Simulation summary

rigid-ion Morse (force field) predicts that cubic perovskite BTO (at 4 GPa, starting from the Pm-3m structure) has a compression modulus of 181 GPa. Experimentally, BaTiO3 (cubic perovskite, Pm-3m) at ambient pressure has a bulk modulus of 200 GPa.

MACE-MPA-0+D3(BJ) (machine-learned potential) gives Y3AlO6 (Cm) a compression modulus of 75 GPa.

GFN1-xTB (tight binding) gives InGa4AlN6 (Cm) a compression modulus of 94 GPa.

SevenNet-0 (machine-learned potential) predicts that Sc2AgGeN4 (P-6m2) has a compression modulus of 153 GPa.

MACE-MPA-0 (machine-learned potential) predicts that Ba2TiPbO6 (Fm-3m) has a compression modulus of 131 GPa.

DFT (PBE) gives cubic calcium stannate a compression modulus of 148 GPa. Experimentally, CaSnO3 (Pnma) has a bulk modulus of 166 GPa (powder, ultrasonic interferometry).

PET-OMat-S (machine-learned potential) predicts that Ta2VSi6 (C222) has a compression modulus of 180 GPa.

MACE-MPA-0 (machine-learned potential) predicts that BAlNAs (Pmc21) (on the lattice of BAlNP) has a compression modulus of 149 GPa.

DFT (PBEsol) gives In4P3As (I-42m) a compression modulus of 64 GPa.

WC gives SnAl3 (Cmmm) a compression modulus of 58 GPa.

MACE-MPA-0 (machine-learned potential) predicts that InPb2N (P6_3/mmc) has a compression modulus of 35 GPa.

PET-MAD-S 1.6 (machine-learned potential) gives CdHgS2 (Pmn2_1) a compression modulus of 57 GPa.